DFT results

We ran DFT (PBEsol) on CeAgSb2 (P4/nmm) and found that its lattice constant a is 4.351 Å, its lattice constant c is 10.18 Å, its mass per unit volume is 8.473 g cm⁻³ and its mean nearest-neighbour distance is 2.993 Å. Experiment gives it a = 4.363, c = 10.699 Å (tetragonal ZrCuSi2 type).
When HfTiO<sub>4</sub> (I-4m2) is calculated with DFT-LDA, the lattice constant a is 3.850 Å, the lattice constant c is 9.955 Å, the mass per unit volume is 6.535 g cm⁻³, the mean nearest-neighbour distance is 1.963 Å, the shortest O–neighbor distance in the first coordination shell is 1.953 Å and the distance from O to its farthest first-shell neighbor is 2.122 Å. Experiment gives HfTiO4 (Pbcn) a density of 7.21 g/cm³.
We ran DFT (PBE) on CrTiNbN3 (P3m1) (-3% biaxial strain in the (0001) plane) and found that its lattice constant a is 2.939 Å, its lattice constant c is 15.12 Å, its mass per unit volume is 6.893 g cm⁻³, its mean nearest-neighbour distance is 2.095 Å, its shortest Cr–neighbor distance in the first coordination shell is 2.041 Å and its distance from Cr to its farthest first-shell neighbor is 2.069 Å.
We ran PBE+D3(BJ) on AlB<sub>3</sub>N<sub>4</sub> (Imm2) and found that its lattice constant a is 2.640 Å, its cell length b is 12.67 Å, its lattice constant c is 4.707 Å, its mass per unit volume is 2.434 g cm⁻³, its mean nearest-neighbour distance is 1.500 Å and its shortest Al–neighbor distance in the first coordination shell is 1.661 Å.
When AlB<sub>7</sub>N<sub>8</sub> (Imm2) (under 8 GPa) is calculated with PBE+D3(BJ), the lattice constant a is 2.558 Å, the cell length b is 22.80 Å, the lattice constant c is 4.505 Å, the mass per unit volume is 2.714 g cm⁻³, the mean nearest-neighbour distance is 1.467 Å and the shortest Al–neighbor distance in the first coordination shell is 1.606 Å.
We ran DFT (PBE) on C54 TiSi2 (Fddd) (-1.5% biaxial strain in the (010) plane) and found that its lattice constant a is 4.736 Å, its cell length b is 8.292 Å, its lattice constant c is 8.430 Å, its mass per unit volume is 4.175 g cm⁻³, its mean nearest-neighbour distance is 2.507 Å and its shortest Ti–neighbor distance in the first coordination shell is 2.522 Å. Measurements on TiSi2 (Fddd) find a = 4.8, b = 8.268, c = 8.552 Å (diffraction, on the paper's own axes). Measurements on unstrained TiSi2 (C54, Fddd) find a density of 4.04 g/cm³.
We ran PBE+D3(BJ) on MoSSe (P-6m2) (biaxially strained by -2.25% in the (0001) plane) and found that its lattice constant a is 3.137 Å, its lattice constant c is 12.49 Å, its mass per unit volume is 6.457 g cm⁻³, its mean nearest-neighbour distance is 2.450 Å, its shortest S–neighbor distance in the first coordination shell is 2.397 Å and its distance from S to its farthest first-shell neighbor is 2.397 Å.
We ran rev-vdW-DF2 on ZrSnPtSe<sub>6</sub> (R3) and found that its lattice constant a is 6.516 Å, its lattice constant c is 18.22 Å, its mass per unit volume is 6.536 g cm⁻³, its mean nearest-neighbour distance is 2.588 Å, its shortest Sn–neighbor distance in the first coordination shell is 2.720 Å and its distance from Sn to its farthest first-shell neighbor is 2.751 Å.
We ran DFT (PBEsol) on Ta2WC3 (C2/m) (at 10 GPa) and found that its lattice constant a is 13.46 Å, its cell length b is 3.093 Å, its lattice constant c is 6.167 Å, its mass per unit volume is 15.46 g cm⁻³, its mean nearest-neighbour distance is 2.175 Å and its shortest W–neighbor distance in the first coordination shell is 2.172 Å.
We ran DFT (PBE) on In<sub>2</sub>GaAlO<sub>6</sub> (P-6m2) and found that its lattice constant a is 3.329 Å, its lattice constant c is 12.12 Å, its mass per unit volume is 6.028 g cm⁻³, its mean nearest-neighbour distance is 1.985 Å, its shortest O–neighbor distance in the first coordination shell is 1.888 Å and its distance from O to its farthest first-shell neighbor is 2.207 Å.
When H2HfTeO6 (R-3) is calculated with r2SCAN meta-GGA, the lattice constant a is 4.638 Å, the lattice constant c is 14.50 Å, the mass per unit volume is 7.452 g cm⁻³ and the mean nearest-neighbour distance is 1.559 Å.
When Ba2ZrTiO6 (P4/mmm) is calculated with DFT (PBEsol), the lattice constant a is 4.096 Å, the lattice constant c is 8.121 Å, the mass per unit volume is 6.214 g cm⁻³ and the mean nearest-neighbour distance is 2.169 Å.
When LiScF<sub>4</sub> (R-3m) (under 3 GPa) is calculated with DFT (PBE), the lattice constant a is 3.685 Å, the lattice constant c is 16.80 Å, the mass per unit volume is 3.224 g cm⁻³, the mean nearest-neighbour distance is 2.100 Å, the shortest Li–neighbor distance in the first coordination shell is 2.271 Å and the distance from Li to its farthest first-shell neighbor is 2.280 Å.
We ran DFT-LDA on HgIn<sub>2</sub>Te<sub>4</sub> (I-4) and found that its lattice constant a is 6.137 Å, its lattice constant c is 12.22 Å, its mass per unit volume is 6.785 g cm⁻³ and its mean nearest-neighbour distance is 2.776 Å. In experiments on HgIn2Te4 (I-4), a = 6.186, c = 12.37 Å (defect chalcopyrite, 298 K, structure assignment uncertain) and the density is 6.3 g/cm³ (defect chalcopyrite (uncertain)).
We ran DFT (PBEsol) on rock-salt GeSe (Fm-3m) and found that its lattice constant a is 5.554 Å, its mass per unit volume is 5.877 g cm⁻³, its mean nearest-neighbour distance is 2.777 Å, its shortest Se–neighbor distance in the first coordination shell is 2.777 Å and its distance from Se to its farthest first-shell neighbor is 2.777 Å. In experiments on GeSe (Fm-3m), a = 5.73 Å (high-temperature cubic B1). In experiments on GeSe (orthorhombic, Pnma), the density is 5.6 g/cm³ (298 K).
We ran DFT (PBEsol) on In<sub>6</sub>WO<sub>12</sub> (R-3) and found that its lattice constant a is 9.524 Å, its lattice constant c is 8.953 Å, its mass per unit volume is 7.542 g cm⁻³ and its mean nearest-neighbour distance is 2.022 Å. As measured, In6WO12 (R-3) has a = 9.48, c = 8.941 Å (rhombohedral, powder, X-ray diffraction).
When V2CdP2 (P4mm) (at 10 GPa) is calculated with DFT (PBEsol), the lattice constant a is 3.583 Å, the lattice constant c is 6.269 Å, the mass per unit volume is 5.700 g cm⁻³, the mean nearest-neighbour distance is 2.361 Å and the average V-site bond length (4 nearest neighbors) is 2.365 Å.
When CuCo<sub>2</sub>O<sub>2</sub>S<sub>2</sub> (Imma) is calculated with DFT (PBEsol), the lattice constant a is 5.868 Å, the cell length b is 6.503 Å, the lattice constant c is 8.450 Å, the mass per unit volume is 5.717 g cm⁻³, the mean nearest-neighbour distance is 2.020 Å and the shortest Cu–neighbor distance in the first coordination shell is 2.076 Å.
We ran DFT (PBE) on BaSnHf<sub>2</sub>O<sub>6</sub> (Amm2) (uniaxially strained by +1.5% along [100]) and found that its lattice constant a is 8.488 Å, its cell length b is 5.894 Å, its lattice constant c is 5.984 Å, its mass per unit volume is 7.864 g cm⁻³, its mean nearest-neighbour distance is 2.163 Å and its shortest Ba–neighbor distance in the first coordination shell is 2.879 Å.
When TaNb<sub>2</sub>N<sub>3</sub> (P2<sub>1</sub>/m) (uniaxially strained by -2% along [001]) is calculated with r2SCAN meta-GGA, the lattice constant a is 5.588 Å, the cell length b is 3.073 Å, the lattice constant c is 7.504 Å, the mass per unit volume is 10.54 g cm⁻³, the mean nearest-neighbour distance is 2.190 Å and the shortest N–neighbor distance in the first coordination shell is 2.160 Å.
When BaLuV2O6 (Cmmm) is calculated with PBE+U, the lattice constant a is 7.521 Å, the cell length b is 8.206 Å and the lattice constant c is 7.792 Å.
We ran DFT (PBE) on TaNb<sub>2</sub>VO<sub>10</sub> (Pm) (uniaxially strained by +1.2% along [010]) and found that its lattice constant a is 3.990 Å, its cell length b is 3.838 Å, its lattice constant c is 12.68 Å, its mass per unit volume is 4.940 g cm⁻³, its mean nearest-neighbour distance is 1.835 Å and its shortest Ta–neighbor distance in the first coordination shell is 1.846 Å.
When orthorhombic BaTiO<sub>3</sub> (biaxially strained by -1.5% in the (010) plane) is calculated with DFT (PBE), the lattice constant a is 3.922 Å, the cell length b is 5.845 Å, the lattice constant c is 5.771 Å, the mass per unit volume is 5.853 g cm⁻³, the mean nearest-neighbour distance is 2.061 Å and the shortest Ba–neighbor distance in the first coordination shell is 2.755 Å. When BaTiO3 (Amm2) is measured, a = 3.984, b = 5.674, c = 5.692 Å (diffraction, on the paper's own axes). When unstrained BaTiO3 (phase not stated) is measured, the density is 6.011 g/cm³ (annealed commercial powder, X-ray diffraction).
When rock-salt CsBr (Fm-3m) is calculated with DFT (PBEsol), the lattice constant a is 7.191 Å, the mass per unit volume is 3.801 g cm⁻³, the mean nearest-neighbour distance is 3.596 Å, the shortest Cs–neighbor distance in the first coordination shell is 3.596 Å and the distance from Cs to its farthest first-shell neighbor is 3.596 Å. When it is measured, a = 7.23 Å (β, rock-salt). When CsBr (Pm-3m) is measured, the density is 4.44 g/cm³ (Tl-activated scintillator).
When Hf<sub>3</sub>Ge<sub>3</sub>N<sub>8</sub> (R3) is calculated with DFT (PBE), the lattice constant a is 10.14 Å, the lattice constant c is 6.451 Å, the mass per unit volume is 7.505 g cm⁻³ and the mean nearest-neighbour distance is 1.911 Å.
We ran PBE+U on Rb<sub>3</sub>FeV<sub>2</sub>O<sub>8</sub> (P-3m1) and found that its lattice constant a is 5.824 Å and its lattice constant c is 7.939 Å.
When a 2D sheet of Sn<sub>3</sub>S<sub>2</sub>Se<sub>4</sub> is calculated with DFT (PBE), the lattice constant a is 3.809 Å, the cell length b is 19.76 Å, the mean nearest-neighbour distance is 2.666 Å and the distance between the outermost atomic planes is 3.256 Å.
We ran DFT (PBE) on Hf5Al2C3 (R-3m) (+1.5% biaxial strain in the (0001) plane) and found that its lattice constant a is 3.336 Å, its lattice constant c is 50.72 Å, its mass per unit volume is 10.01 g cm⁻³, its mean nearest-neighbour distance is 2.427 Å, its shortest Al–neighbor distance in the first coordination shell is 3.018 Å and its distance from Al to its farthest first-shell neighbor is 3.336 Å.
When GeSi<sub>5</sub> (P2/m) (under 2 GPa) is calculated with DFT (PBEsol), the lattice constant a is 6.649 Å, the cell length b is 3.844 Å, the lattice constant c is 9.401 Å, the mass per unit volume is 2.945 g cm⁻³, the mean nearest-neighbour distance is 2.341 Å and the shortest Ge–neighbor distance in the first coordination shell is 2.368 Å.
When ThOs<sub>2</sub>Si<sub>2</sub> (I4/mmm) is calculated with r2SCAN meta-GGA, the lattice constant a is 4.225 Å, the lattice constant c is 9.757 Å, the mass per unit volume is 12.75 g cm⁻³, the mean nearest-neighbour distance is 2.569 Å, the shortest Th–neighbor distance in the first coordination shell is 3.227 Å and the distance from Th to its farthest first-shell neighbor is 3.588 Å. Experiment gives it a = 4.19 Å.
We ran DFT (PBEsol) on half-Heusler IrMnSb and found that its lattice constant a is 6.030 Å, its mass per unit volume is 11.18 g cm⁻³, its mean nearest-neighbour distance is 2.611 Å, its shortest Mn–neighbor distance in the first coordination shell is 2.611 Å and its distance from Mn to its farthest first-shell neighbor is 2.611 Å. When it is measured, a = 6.164 Å (powder).
We ran rev-vdW-DF2 on FeSe (P4/nmm) (remark: doubtful) and found that its lattice constant a is 3.642 Å, its lattice constant c is 5.470 Å, its mass per unit volume is 6.170 g cm⁻³, its mean nearest-neighbour distance is 2.300 Å, its shortest Se–neighbor distance in the first coordination shell is 2.300 Å and its distance from Se to its farthest first-shell neighbor is 2.300 Å. As measured, it has a = 3.772, c = 5.522 Å (293 K, diffraction) and a density of 6.7 g/cm³ (300 K).